Simulation summary

GGA-PBE run on InAlO3 [No. 167] finished: computed smallest direct gap = 1.976 eV
PBE+D3(BJ) run on NbMoS4 [P-6m2], +0.75% uniaxial strain along [11-20] finished: lattice constant a = 3.224 Å, lattice constant c = 11.94 Å, density = 4.874 g/cm³, mean distance to the nearest neighbour = 2.430 Å, shortest distance from Nb to its first shell of neighbours = 2.447 Å, longest distance from Nb to its first shell of neighbours = 2.452 Å
r2SCAN0 run on Pb2HfTiO6 [Pmm2] finished: computed band gap = 4.70 eV
GGA-PBE run on PtNiGeSi [No. 6], -1% isotropic strain within the (010) plane finished: lattice constant a = 5.380 Å, lattice constant b = 3.617 Å, lattice constant c = 5.950 Å, density = 10.17 g/cm³, mean distance to the nearest neighbour = 2.371 Å, shortest distance from Ni to its first shell of neighbours = 2.281 Å
GGA-PBEsol run on Ga3P2N [No. 9], +1% [100] uniaxial strain finished: hole mass (harmonic mean over directions) = 0.252 m_e, energy relative to the unstrained cell = 0.838 meV/atom, uniaxial stress, positive in tension = 1.651 GPa
r²SCAN run on hexagonal CdTe finished: volume = 35.3 Å³ per atom; vs measured: CdTe (F-43m): volume = 34.01 Å³/atom (diffraction)
GGA-PBEsol run on Hf2Ta3V2C7 [No. 160] finished: formation energy = -0.71 eV per atom
GGA-PBE run on ordered In0.5Ga0.5Sb [No. 156] finished: lowest optical phonon at the zone centre (negative if imaginary) = 32.94 cm⁻¹
GGA-PBE run on Hf3ZrN4 [R-3m], +3% biaxial strain in the (10-10) plane finished: density of states within about 0.2 eV of the Fermi level = 0.305 states/eV per atom, mean in-plane stress, positive in tension = 13.54 GPa
MACE-MPA-0 (machine-learned potential) run on MoRu2Al [No. 225] finished: bulk modulus = 272 GPa
GGA-PBEsol run on YInN2 [No. 65] (remark: doubtful) finished: mean electronic relative permittivity = 9.776, long-wavelength refractive index (mean over directions) = 3.127
rigid-ion Morse (force field) run on Ba2ZrSnO6 [No. 123] (remark: without LO-TO splitting) finished: highest zone-center phonon = 846 cm⁻¹
SevenNet-l3i5 (machine-learned potential) run on YAlS3 [No. 221], under an applied pressure of 2.5 GPa finished: volume = 19.2 Å³ per atom
GGA-PBEsol run on La2CoO4 [I4/mmm], -1.2% biaxial strain in the (001) plane finished: density of states within about 0.2 eV of the Fermi level = 0.360 states/eV per atom, spin polarisation near the Fermi level = -69.19 %, largest spin moment on one atom = 1.234 μB, energy relative to the unstrained cell = 3.034 meV/atom, mean in-plane stress, positive in tension = -3.537 GPa; vs measured: unstrained La2CoO4 (Cmce): ordered moment = 2.9 μB (for Co)
GLLB-SC run on SnCdO2 [No. 39], in the SnGeO2 lattice finished: hole mass (harmonic mean over directions) = 1.052 m_e
GGA-PBEsol run on Hf2ZrMoN4 [No. 156] finished: formation energy = -1.23 eV per atom
r²SCAN run on CuGaHfTiO6 [No. 146] (remark: doubtful) finished: hole mass (harmonic mean over directions) = 4.675 m_e
GGA-PBE run on Fe6Co2PtNi3 [Pm] finished: computed band gap = 0.00 eV
PBEsol+D3 run on CaCd2As2 [No. 164], -1.5% isotropic strain within the (0001) plane finished: electron effective mass = 0.05 electron masses
GGA-PBE run on Hf2CN [R-3m], +3% biaxial strain in the (11-20) plane finished: density of states within about 0.2 eV of the Fermi level = 0.243 states/eV per atom, mean Fermi velocity = 8.492 10⁵ m/s, energy relative to the unstrained cell = 34.72 meV/atom, mean in-plane stress, positive in tension = 14.89 GPa
GGA-PBEsol run on Ag2O3 [No. 43], -1.5% [001] uniaxial strain finished: longest distance from Ag to its first shell of neighbours = 2.037 Å, mean transverse strain = 0.438 %
r²SCAN run on W3MoGeSi7 [Pm] finished: volume = 13.6 Å³ per atom
r²SCAN run on TaTi3Si4 [No. 47], under an applied pressure of 3 GPa finished: longest distance from Ta to its first shell of neighbours = 2.871 Å, change in volume = -2.039 %
PBE0@PBE run on HgZn3Se4 [P3m1], on the lattice of HgZn3S4 finished: computed band gap = 2.30 eV
SevenNet-l3i5 (machine-learned potential) run on HfZrTi2N4 [Pmmm] finished: volume = 10.9 Å³ per atom
RPBE run on α-Fe finished: density of states within about 0.2 eV of the Fermi level = 0.924 states/eV per atom, mean Fermi velocity = 4.164 10⁵ m/s, spin polarisation near the Fermi level = 47.27 %, largest spin moment on one atom = 2.177 μB; vs measured: ordered moment = 2.2 μB (for Fe, polarized neutron diffraction)
GGA-PBEsol run on CaMgZn4As4 [No. 10], [100], [010] shear strain component = +1.5% finished: lowest optical phonon at the zone centre (negative if imaginary) = 59.59 cm⁻¹
GGA-PBE run on W3GeSi5 [No. 42], under an applied pressure of 12 GPa finished: density of states within about 0.2 eV of the Fermi level = 0.091 states/eV per atom
revPBE+D3 run on MgZnO2 [Pmn21], -1% uniaxial strain along [010] finished: lowest optical phonon at the zone centre (negative if imaginary) = 91.79 cm⁻¹
GGA-PBEsol run on ordered In0.5Ga0.5As0.5Sb0.5 [No. 25], +1.5% biaxial strain parallel to (010), zero out-of-plane strain finished: energy relative to the unstrained cell = 4.643 meV/atom, mean in-plane stress, positive in tension = 1.763 GPa
PET-OMAD-S (machine-learned potential) run on Ag2Se [No. 225], -2.4% isotropic strain within the (001) plane finished: volume = 20.7 Å³ per atom; vs measured: unstrained Ag2Se (P212121): volume = 19.80 Å³/atom (diffraction)
r²SCAN run on Ru3Pt [No. 25] finished: formation energy = 0.05 eV per atom